Simulation summary

| Formula | Space group | Case | Theory | Remark | Result | experimental value |
|---|---|---|---|---|---|---|
| KPb₂Cl₅ | #14 | - | r²SCAN+D4 | it relaxed far from the starting structure | maximum phonon frequency at Γ with the non-analytical term correction 229 1/cm | - |
| covellite CuS | - | on the r2SCAN structure | TASK | - | calculated energy band gap 0.00 eV | - |
| PdSe | #135 | - | AM05 | - | volume per atom 19.6 Å³ per atom | volume = 19.50 Å³/atom (153 K, diffraction) |
| CeRh3 | Pm-3m | - | revPBE+D3 | - | net spin moment 0.00 Bohr magnetons per atom | - |
| rock-salt SrS | #225 | - | rev-vdW-DF2 | - | ΔH_f -2.29 eV atom⁻¹ | formation enthalpy = -472.4 kJ/mol (298 K) |
| cubic perovskite RbMnF₃ | - | - | r²SCAN+rVV10 | - | cohesive energy (E_c) 4.43 eV atom⁻¹ | - |
| Nb5Si3 | I4/mcm | - | RPBE | - | cell length a 6.632 Å; lattice parameter c 11.982 Å | a = 6.571, c = 11.889 Å (α, Cr5B3 type) |
| B1 RbCl | - | - | BLYP | - | ΔH_f -2.06 eV atom⁻¹ | formation enthalpy = -435.4 kJ/mol (298 K) |
| Ga4SnS7 | Pc | - | HSEsol | - | cell length a 7.236 Å; lattice constant b 6.354 Å; lattice parameter c 12.391 Å; β 106.47 degrees | a = 7.269, b = 6.361, c = 12.408 Å (293 K, X-ray diffraction, on the paper's own axes) |
| Hg₇InS₆Cl₅ | #2 | - | HSE06 hybrid DFT | - | calculated energy band gap 2.57 eV | Hg7InS6Cl5 (triclinic): band gap = 2.54 eV |
| β-Bi₂Mo₂O₉ | - | - | optB88-vdW | - | volume per atom 15.0 Å³ per atom | volume = 14.81 Å³/atom (diffraction) |
| KV₄O₁₀ | #63 | - | r²SCAN+rVV10 | - | μ_spin(V) 0.24 μ_B | - |
| matlockite-type PbBrF | - | - | HSE06+D3 | - | ΔH_f -1.74 eV atom⁻¹ | - |
| SrB6 | Pm-3m | - | r²SCAN-L | - | volume per atom 10.5 Å³ per atom | - |
| FeI₂ | #164 | - | HSE06 hybrid DFT | - | ΔH_f -0.64 eV atom⁻¹ | formation enthalpy = -27 kcal/mol, or -0.39 eV/atom (298 K) |
| Th3P4-type La₃Se₄ | - | - | PBE0 | - | cell length a 9.063 Å | a = 9.048 Å (diffraction) |